Compound  Space group  System  Theory  Result  experiment
GaMgNbOs  F-43m  -  hybrid DFT (HSE06)  calculated direct band gap 1.436 eV  -
Cd3PbS2Te2  P3m1  -  hybrid DFT (HSE06)  calculated direct band gap 1.128 eV; hole conductivity effective mass (directional harmonic mean) 0.362 m_0  -
pyrochlore Ge2In2O7  -  -  vdW-DF2  calculated direct band gap 0.607 eV  Ge2In2O7 (C2/m): band gap 4.43 eV
AlP  P42/mnm  -  AM05  calculated direct band gap 1.800 eV  AlP (zincblende, F-43m): smallest direct gap 3.63 eV (4 K, optical)
monoclinic Ga2S3  Cc  -  hybrid DFT (HSE06)  calculated direct band gap 2.992 eV  band gap 3.05 eV (monoclinic, single crystal, 300 K, thermoreflectance)
Hf2O8SiSn  Cmmm  same cell size and shape as SnGe2SiO8  r2SCAN0  calculated direct band gap 5.356 eV  -
MoN2  P-6m2  (0001) biaxial strain, ε = +1.5%  hybrid DFT (HSE06)  calculated direct band gap 1.602 eV  -
Ge3N4  P31c  -1.2% uniaxial strain along [11-20]  hybrid DFT (HSE06)  calculated direct band gap 3.940 eV  -
H2SSn  Cm  -  r2SCANh  calculated direct band gap 3.272 eV  -
Al3GaO8Zn2  R-3m  +2.4% biaxial strain in (0001), no Poisson relaxation  TM  calculated direct band gap 3.292 eV  -
zinc-blende CdS  -  under uniaxial strain of +0.5% in the [001] direction  hybrid DFT (HSE06)  calculated direct band gap 1.889 eV  unstrained CdS (sphalerite, F-43m): band gap 2.42 eV (298 K)
GaAl3As3Sb  P3m1  +2.4% biaxial strain in the (0001) plane  B1WC  calculated direct band gap 0.835 eV; elastic strain energy 12.61 meV per atom; mean in-plane normal stress in the tension-positive convention 3.463 GPa  -
Cd2HgZnSe4  Cm  -  DFT (r2SCAN)  calculated direct band gap 0.622 eV  -
Ag2CdGeSSeTe2  Cm  -  HSEsol  calculated direct band gap 0.469 eV  -
LuO3Sc  P21/m  -  hybrid DFT (HSE06)  calculated direct band gap 5.793 eV  -
AgCl4Cu3  I-42m  -  hybrid DFT (HSE06)  calculated direct band gap 2.186 eV  -
ordered Sn1.5Ge1.5N4  R-3m  -  hybrid DFT (HSE06)  calculated direct band gap 2.197 eV  -
Mo3WO12  P1  -  DFT (PBEsol)  calculated direct band gap 1.377 eV  -
Ge2HfO8Pb  Pmmm  -  DD-RSH-CAM  calculated direct band gap 3.273 eV  -
Ba2H8PdPt  C2/m  -  DFT (r2SCAN)  calculated direct band gap 2.585 eV  -
AgMg2GaO4  I-42m  -  PBEsol+SOC  calculated direct band gap 1.230 eV  -
AlAsInP  P3m1  applied [1-100]–[0001] shear of +3%  hybrid DFT (HSE06)  calculated direct band gap 1.689 eV  -
rhombohedral perovskite KNbO3  -  (0001) biaxial strain, ε = +2%  LAK  calculated direct band gap 3.799 eV  -
ordered Ga0.25Al0.75N  R3m  pressure: 4 GPa  DFT (PBEsol)  calculated direct band gap 3.212 eV  Ga0.25Al0.75N (alloy, wurtzite, P63mc): band gap 5.25 eV (film, 300 K, deep-UV photoluminescence)